Sc2GeS5 (Imm2, #44) by r²SCAN+rVV10 -> calculated band gap 1.47 eV
W2OsC (R-3m, #166) by r2SCAN meta-GGA -> calculated band gap 0.00 eV
Ge2Sb2Te2Se3 (P-3m1) by vdW-DF3-opt2 -> calculated band gap 0.00 eV; vs experiment: Ge2Sb2Te2Se3 (alloy, R-3m): band gap 0.7 eV (film, FTIR reflectance and ellipsometry)
SrCaMnGeO6 (Pc, #7) by HSE06 hybrid DFT -> calculated band gap 1.94 eV
NaCaMgAlSi4O12 (C2, #5) by HSE06 hybrid DFT -> calculated band gap 7.14 eV
VN2O7 (P-1, #2) by r²SCAN+U+rVV10 -> calculated band gap 0.99 eV
LuMnAl2 (Cmcm, #63) by r2SCAN meta-GGA -> calculated band gap 0.00 eV
Cd2Zn3Se5 (I-4m2, #119) by HSE06 hybrid DFT -> calculated band gap 1.88 eV
Cu3ZrO5 (P-1, #2) by r²SCAN+U -> calculated band gap 1.53 eV
Cs3Hg2SnBi (P21/m, #11) by HSE06 hybrid DFT -> calculated band gap 0.89 eV
Sr3Ca2O5 (Immm) by r2SCAN meta-GGA -> calculated band gap 3.90 eV
Ba4CuN3 (P21/c) by r²SCAN+rVV10 -> calculated band gap 0.83 eV
Li8Mn3Ge4O15 (Cm) by r²SCAN+U -> calculated band gap 1.80 eV
Ca2CrTiO6 (P21/c, #14) by r²SCAN+U -> calculated band gap 0.79 eV
Ni3AgAs3 (C2/m, #12) by r²SCAN+rVV10 -> calculated band gap 0.00 eV
defect chalcopyrite ZnGa2Se4 (I-4) by HSE06 hybrid DFT -> calculated band gap 2.52 eV; vs experiment: band gap 2.2 eV (defect chalcopyrite, 298 K, approximate)